Simulation summary

With PET-OMAD-S (machine-learned potential), we obtain for Cd4S2SeTe (R3m) an incompressibility of 51 GPa.
In experiments on Te (P3121), the bulk modulus is 23 GPa (298 K). Calculations on trigonal Te (P3121) with PBE yield an incompressibility of 22 GPa.
As measured, GeSe (Pnma) has a bulk modulus of 37.9 GPa. Calculations on rhombohedral GeSe (R3m) with PBEsol yield an incompressibility of 51 GPa.
In experiments on ScN (Fm-3m), the bulk modulus is 221 GPa (powder, synchrotron XRD in a diamond anvil cell to 53.9 GPa). Calculations on rock-salt ScN (Fm-3m) with LDA yield an incompressibility of 221 GPa.
Calculations on Sn2CGe (Cm) with SevenNet-l3i5 (machine-learned potential) yield an incompressibility of 71 GPa.
Calculations on GeSi3C6 (Cm) with GFN1-xTB (tight binding) (remark: doubtful: it relaxed to a cell whose proportions differ from the given one's by over 8%) yield an incompressibility of 170 GPa.
Calculations on L12 NiAu3 with PBE yield an incompressibility of 158 GPa.
With SevenNet-0 (machine-learned potential), we obtain for Zn2TiGe (P4/mmm) an incompressibility of 102 GPa.